DFT results

Formula & Space group & System & Method & Cell volume per atom [Å3/atom] & experiment \\
\hline
CaYCo2Si & Imm2 & - & MS1 & 18.1 & - \\
Sr2CaI6 & C2/m & - & HSE06+D3 & 45.9 & - \\
CdLaAu2Zn2 & P-3m1 & [11-20] axis strained uniaxially by +1.5% & r²SCAN & 20.8 & - \\
Ba2ZnO3 & Immm & [100] axis strained uniaxially by -1% & HSE & 17.4 & unstrained Ba2ZnO3 (C2/c): volume 17.36 Å³/atom (diffraction) \\
Bi2SbS4 & Imma & +2% uniaxial strain along [100] & HSE & 26.4 & - \\
MgZn2O3 & P-3m1 & +0.8% isotropic strain within the (0001) plane & HSE & 9.8 & - \\
WC & P63/mmc & - & PET-MAD-S 1.6 (machine-learned potential) & 10.5 & WC (P-6m2): volume 10.38 Å³/atom (diffraction) \\
RbLiZnS2 & I-4m2 & - & SCAN+rVV10 & 21.0 & - \\
PdAl2 & Fm-3m & -0.5% biaxial strain in the (110) plane & HSE & 17.0 & - \\
VCo4Ga3 & Cmmm & Cmmm ordered phase, 42% dissimilar pairs & r²SCAN & 11.7 & - \\
La5Pb4 & C2/m & - & GGA-PBEsol & 32.8 & - \\
BaBiPO6 & P312 & - & HSE & 14.5 & - \\
Ni2MnSb & Pm-3m & -3.6% isotropic strain within the (001) plane & MACE-MPA-0 (machine-learned potential) & 14.3 & unstrained Ni2MnSb (Fm-3m): volume 13.50 Å³/atom (diffraction) \\
Zr4C3 & R-3m & - & HSE & 14.8 & - \\
Ir4CuNi3 & Fmm2 & - & GGA-PBEsol & 12.6 & - \\
Pt2Ni3Pb4 & P3m1 & -0.75% isotropic strain within the (0001) plane & r²SCAN & 18.8 & - \\